{"compound": "double perovskite Ba2ZnMoO6", "method": "PBEsol", "Voigt–Reuss–Hill shear modulus [GPa]": 63.35, "Young's modulus (Voigt–Reuss–Hill average) [GPa]": 165.4, "stiffness matrix element C11 [GPa]": 198.9, "stiffness matrix element C12 [GPa]": 113.6, "stiffness matrix element C44 [GPa]": 82.57}
{"compound": "ZnZr2N", "space_group": "R-3m", "method": "PET-OMat-S (machine-learned potential)", "formation enthalpy [eV/atom]": -1.0}
{"compound": "TaRuPtCu", "space_group": "Pmmm", "method": "HSE06", "V/N [A^3/atom]": 14}
{"compound": "YAsO3", "space_group": "R3m", "method": "PBEsol", "remark": "without LO-TO splitting", "ω_max(Γ) [1/cm]": 724}
{"compound": "ordered Ga0.25Sc0.5Al0.25N", "space_group": "Cm", "method": "r2SCAN", "formation enthalpy [eV/atom]": -1.4}
{"compound": "AuCd-type MoPt", "system": "applied [010]–[001] shear of +2.4%", "method": "r2SCAN", "calculated bandgap energy [eV]": 0.0}
{"compound": "Ga2AlBP4", "space_group": "P-42m", "system": "in the Ga2AlBAs4 lattice", "method": "LDA", "remark": "without LO-TO splitting", "ω_max(Γ) [1/cm]": 501}
{"compound": "Ti2GaGe3", "space_group": "Amm2", "system": "+2.4% biaxial strain in the (001) plane", "method": "HSEsol", "calculated bandgap energy [eV]": 0.0}
{"compound": "Al4NPAs2", "space_group": "P-42m", "system": "+1% biaxial strain parallel to (001)", "method": "GFN1-xTB (tight binding)", "lowest optical phonon frequency at Γ (imaginary shown as negative) [1/cm]": 77.61}
{"compound": "ZrNbN2", "space_group": "Pmma", "method": "PET-OMat-S (machine-learned potential)", "lowest optical phonon frequency at Γ (imaginary shown as negative) [1/cm]": 146.2}
{"compound": "TiPdAu", "space_group": "I4mm", "system": "(110)-plane biaxial strain: -1.5%, cell clamped out of plane", "method": "HSEsol", "calculated bandgap energy [eV]": 0.0}
{"compound": "Hf3S4Te2", "space_group": "C2/m", "method": "r²SCAN+D3(BJ)", "V/N [A^3/atom]": 26}
{"compound": "HfNbPd", "space_group": "P4/nmm", "system": "on the lattice of HfNbAg", "method": "SCAN", "calculated bandgap energy [eV]": 0.0}
{"compound": "RaAlInTe4", "space_group": "I222", "system": "uniaxial strain ε = +2.4% along [100]", "method": "HSEsol", "calculated minimum direct band gap [eV]": 2.169}
{"compound": "L12 Mn3Ge", "system": "+2% biaxial strain parallel to (001)", "method": "PBEsol", "average DOS within approximately ±0.2 eV of the Fermi level [states/eV per atom]": 1.102, "mean Fermi velocity ⟨vF⟩ [10⁵ m/s]": 1.935, "spin polarization ratio near the Fermi energy [%]": 55.08, "largest local spin magnetic moment μ_spin [μ_B]": 1.709, "total energy per atom referenced to zero strain [meV per atom]": 2.646, "mean in-plane stress (negative in compression) [GPa]": 1.671, "measured": "unstrained Mn3Ge (Pm-3m): ordered moment 0.87 μB (powder, for Mn, saturation magnetisation per Mn)"}
{"compound": "RbBeSb", "space_group": "P-6m2", "method": "PET-OMAD-S (machine-learned potential)", "incompressibility [GPa]": 32}
{"compound": "B4NAs2Bi", "space_group": "I-4", "method": "r2SCAN", "theoretical density [g cm⁻³]": 6.725, "mean distance to the closest neighbouring atom [Å]": 1.848, "unit-cell edge length a [Å]": 4.713, "c-axis lattice parameter [Å]": 9.252, "average distance from the B site to the atoms in its nearest-neighbour shell [Å]": 1.641}
{"compound": "LiAgSc2S4", "space_group": "I-4", "method": "r2SCAN", "remark": "without LO-TO splitting", "ω_max(Γ) [1/cm]": 353}
{"compound": "Cs2PuCl6", "space_group": "P-3m1", "system": "+0.8% biaxial strain in the (11-20) plane", "method": "HSE06", "largest local spin magnetic moment μ_spin [μ_B]": 4.245}
{"compound": "rock-salt SnSe", "space_group": "Fm-3m", "system": "+2.4% uniaxial strain along [110], other dimensions held", "method": "LDA", "remark": "doubtful; without LO-TO splitting", "ω_max(Γ) [1/cm]": 35}
{"compound": "LaNaOTe", "space_group": "P4/nmm", "method": "HSE06", "electron effective mass [m0]": 1.59}
{"compound": "KBaHgBi", "space_group": "F-43m", "method": "PET-MAD-S 1.6 (machine-learned potential)", "remark": "without LO-TO splitting", "ω_max(Γ) [1/cm]": 115}
{"compound": "Ta4Pd5Au", "space_group": "Cmmm", "method": "PBEsol", "incompressibility [GPa]": 215}
{"compound": "HfFeIrTl", "space_group": "F-43m", "method": "PBEsol+SOC", "average DOS within approximately ±0.2 eV of the Fermi level [states/eV per atom]": 0.383}
{"compound": "V4S3O3", "space_group": "C2", "method": "PBEsol+SOC", "average DOS within approximately ±0.2 eV of the Fermi level [states/eV per atom]": 0.734, "largest local spin magnetic moment μ_spin [μ_B]": 1.859, "largest orbital moment magnitude on any atom [μ_B]": 0.040}
{"compound": "LiInZrSe3", "space_group": "P21/m", "method": "HSE06", "calculated bandgap energy [eV]": 0.9}
{"compound": "Ni3Al2Bi", "space_group": "P-6m2", "method": "r2SCAN", "lowest optical phonon frequency at Γ (imaginary shown as negative) [1/cm]": 115.5}
{"compound": "MgCd2S3", "space_group": "Immm", "method": "HSE06", "formation enthalpy [eV/atom]": -0.9}
{"compound": "NiWP2", "space_group": "P63/mmc", "method": "LDA", "formation enthalpy [eV/atom]": -0.6}
{"compound": "Co4Ti3Fe", "space_group": "Im-3m", "method": "HSE06", "average DOS within approximately ±0.2 eV of the Fermi level [states/eV per atom]": 0.337, "spin polarization ratio near the Fermi energy [%]": 69.22, "largest local spin magnetic moment μ_spin [μ_B]": 3.382}
{"compound": "NiPdIn4", "space_group": "P4/mmm", "method": "r2SCAN", "average DOS within approximately ±0.2 eV of the Fermi level [states/eV per atom]": 0.413, "Drude plasma energy ħω_p averaged over directions [eV]": 7.359, "basal-plane Drude plasma energy ħω_p [eV]": 7.590, "Drude plasma frequency for light polarized along c [eV]": 6.875, "ρ0λ averaged over transport directions [10⁻¹⁶ Ω m²]": 9.681, "ρλ perpendicular to the c-axis [10⁻¹⁶ Ω m²]": 9.114}
{"compound": "SrAl2S4", "space_group": "I422", "method": "DD-RSH-CAM", "calculated minimum direct band gap [eV]": 5.744}